Computed values

formula, space group, case, theory, cell volume per atom [Å^3/atom], experimental value
Ag2Sn, Fm-3m, -, r2SCAN, 22.6, -
rock-salt BaS, -, under 2 GPa, rSCAN, 31.9, BaS (Fm-3m) at ambient pressure: volume = 32.58 Å³/atom (diffraction)
K2PdBr4, P4/mmm, -, r2SCAN, 34.0, volume = 33.79 Å³/atom (diffraction)
C15 MgCu2, -, -, PET-OMAD-S (machine-learned potential), 13.9, volume = 14.42 Å³/atom (diffraction)
Sr2PdS3, Immm, -, SevenNet-l3i5 (machine-learned potential), 24.6, -
tetragonal LaOCl, P4/nmm, -, r2SCAN, 19.6, volume = 19.46 Å³/atom (diffraction)
Au5Pd, R32, -, PBEsol, 16.6, -
brucite (MgH2O2), -, -, r2SCAN+D3(BJ), 7.7, volume = 8.15 Å³/atom (diffraction)
WSiC2, P63mc, -, PET-OMat-S (machine-learned potential), 11.7, -
Pt2Al3, P-3m1, -, PW91, 16.4, -
beta′-AuZn, -, under 20 GPa, CHGNet 0.3.0 (machine-learned potential), 14.4, AuZn (Pm-3m) at ambient pressure: volume = 16.23 Å³/atom (diffraction)
InGaP2, P3m1, +2.4% uniaxial strain parallel to [0001], PET-OMAD-S (machine-learned potential), 23.1, -
InP, -, +2.4% uniaxial strain parallel to [110], TPSS, 26.6, unstrained InP (F-43m): volume = 25.41 Å³/atom (diffraction)
TaTiMo2, P2/m, -, PBEsol, 15.9, -
B2 ZrRu, Pm-3m, -, PBE, 17.6, volume = 17.21 Å³/atom (diffraction)
CaF2, Fm-3m, under 2 GPa, PBEsol, 13.0, CaF2 (Fm-3m) at ambient pressure: volume = 13.59 Å³/atom (diffraction)
BeHgZnTe3, P3m1, -, PBEsol, 28.0, -
NaNbS2, P63/mmc, -1.5% uniaxial strain parallel to [0001], PET-OMat-S+D3(BJ) (machine-learned potential), 17.3, unstrained NaNbS2 (P63/mmc): volume = 17.81 Å³/atom (diffraction)
Pb2TeS, P4/mmm, -, PBEsol, 29.7, -
A15 Nb3Sn, -, -, r2SCAN, 18.7, volume = 18.33 Å³/atom (diffraction)
L21 LuCu2In, -, -, LDA, 16.1, volume = 17.24 Å³/atom (diffraction)
TiVCN, P3m1, -, WC, 9.4, -
Ta2B, P-3m1, -, PBEsol, 14.3, Ta2B (I4/mcm): volume = 13.56 Å³/atom (diffraction)
3C-SiC, -, +1% uniaxial strain parallel to [110], Vashishta (force field), 10.4, unstrained SiC (F-43m): volume = 10.35 Å³/atom (diffraction)
alpha-GeTe, R3m, +0.8% (0001) biaxial strain, SCAN, 26.6, unstrained GeTe (Fm-3m): volume = 27.27 Å³/atom (diffraction)
MgZnSSe, P3m1, -, MS2, 22.8, -
TiWGe2, P4mm, -, PBE, 15.8, -
In2GaN3, P-3m1, +3% (0001) biaxial strain, PBEsol, 12.0, -
half-Heusler MgPdSb, -, -, PET-OMAD-S (machine-learned potential), 20.5, -
ZrPtGe, F-43m, at 12 GPa, PET-OMAD-S (machine-learned potential), 18.0, "ZrPtGe (Pnma) at ambient pressure: volume = 16.91 Å³/atom (295 K, diffraction)"
Cs2PtC2, P-3m1, -, PET-OMAD-S (machine-learned potential), 28.0, volume = 28.71 Å³/atom (diffraction)
Ba3SrCl8, Pm-3m, -, PBEsol, 30.5, -